DFT results

- α-KHF₂: diffusion Monte Carlo on cohesion (with LDA's fixed nodes) cohesive energy by diffusion Monte Carlo 3.67 eV per atom
- Cs2HfI6 (Fm-3m): HSEsol volume 43.2 Å³/atom; vs experiment: volume = 43.46 Å³/atom (diffraction)
- Fe₄TlS₄ (I4/mmm, no. 139): r2SCAN+rVV10 density 5.56 g/cm³, energy above competing phases 47 meV/atom, cohesive energy 4.27 eV/atom, states at Fermi level 0.59 per eV per atom
- Pt₂CsSe₂ (R3̄m, no. 166): HSEsol energy of formation -0.72 eV/atom